First-principles data

Formula; Symmetry; System; Theory; Remark; Volume [Å³/atom]; experiment
cubic SrCoO3; -; opposite spins on successive (001) layers; DFT-PBE; -; 11.4; SrCoO3 (Pm-3m): volume = 11.23 Å³/atom (diffraction)
MgZn3O4; P3m1; -; DFT-PBE; -; 12.3; -
vacancy-ordered double perovskite Cs2SnI6; -; biaxial ε_∥ = +1%, (110) plane; PBE+D3; -; 48.0; unstrained Cs2SnI6 (Fm-3m): volume = 43.67 Å³/atom (293 K, diffraction)
antifluorite Mg2C; -; -; MACE-MPA-0 (machine-learned potential); -; 13.5; -
AlB2P2As; P3m1; +2% biaxial strain in the (10-10) plane; DFT-PBEsol; -; 14.9; -
alpha-Sr3P2O8; R-3m; -; DFT-PBE; -; 13.1; volume = 12.76 Å³/atom (300 K, diffraction)
cubic RbSrLaTeO6; F-43m; biaxial ε_∥ = +0.8%, (111) plane; DFT-PBE; doubtful: the cells may differ in a second way, such as a distortion that only some of them made, so their differences needn't come from the stated change; 16.1; -
paraelectric hexagonal YGaO3; -; -; MACE-MPA-0 (machine-learned potential); -; 12.8; -
orthorhombic Hf3GeO8; Amm2; -; DFT-PBE; -; 11.2; -
orthorhombic tin germanide SnGe3; Cmcm; -; DFT-r2SCAN; -; 25.8; -
hexagonal lanthanum telluride La8Te; P-62m; biaxial ε_∥ = +1.5%, (11-20) plane; PET-OMat-S (machine-learned potential); -; 36.7; -
LuNbO4; P-4m2; -; MACE-MPA-0+D3(BJ) (machine-learned potential); -; 11.1; -
orthorhombic In3PAsSb; Imm2; biaxial ε_∥ = +0.75%, (001) plane; DFT-PBE; -; 30.6; -
hexagonal cadmium sulfide CdS; P63mc; 0.5 GPa; PET-OMat-S+D3(BJ) (machine-learned potential); -; 25.0; CdS (F-43m) at ambient pressure: volume = 24.81 Å³/atom (diffraction)
trigonal BaMg2Bi2 intermetallic; P-3m1; -; DFT (LDA); -; 32.5; volume = 33.63 Å³/atom (diffraction)
monoclinic TiSiO4; P2/c; 8 GPa; SevenNet-0+D3(BJ) (machine-learned potential); -; 9.6; -
monoclinic AuInSn intermetallic; Cm; biaxial ε_∥ = +1%, (001) plane; DFT-PBEsol; -; 24.8; -
hexagonal Li2MgPb intermetallic; P63/mmc; -; PET-OMat-S (machine-learned potential); -; 22.7; Li2MgPb (Fm-3m): volume = 19.49 Å³/atom (diffraction)
CdZnS2; P3m1; -; PET-OMAD-S (machine-learned potential); -; 21.9; -
cubic InB3N4; P-43m; -; GFN1-xTB (tight binding); -; 8.2; -
orthorhombic YRe2SiC; Cmcm; -0.75% [100] uniaxial strain; PET-OMat-S (machine-learned potential); -; 15.7; -
orthorhombic In5P2As2Sb; Imm2; -; PET-OMAD-S+D3(BJ) (machine-learned potential); -; 27.3; -
orthorhombic LiSbS2; Pmmm; -; DFT-PBEsol; -; 22.0; -
monoclinic Mo4S7Se; Pm; +2.25% [010] uniaxial strain; PBE+D3(BJ); -; 17.8; -